Computed values

AgPdI₃O₉ in No. 2 / r2SCAN0 / calculated lowest direct bandgap 4.57 eV
indium in No. 139 / GGA-PBEsol / isotropic shear modulus 8.45 GPa / Young's modulus (isotropic average) 23.8 GPa / isotropic Poisson's ratio 0.412 / C11 69.0 GPa / C12 28.2 GPa / C13 39.5 GPa; vs expt.: shear modulus 3.8 GPa (tetragonal), Young's modulus 10.8 GPa (face-centred tetragonal), Poisson's ratio 0.45 (tetragonal), C11 45.3 GPa (tetragonal, single crystal), C12 40 GPa (single crystal), C13 40.4 GPa (tetragonal, single crystal, 300 K, adiabatic)
B2 cesium iodide / B3LYP / C33 20.0 GPa / C44 2.6 GPa / C66 2.6 GPa; vs expt.: C44 6.2 GPa (single crystal, 298 K, adiabatic)
InYBa₂Se₅ in No. 36, geometry: r2SCAN-rVV10 / evGW0 / calculated bandgap energy 2.7 eV; vs expt.: band gap 2.31 eV (powder, diffuse reflectance)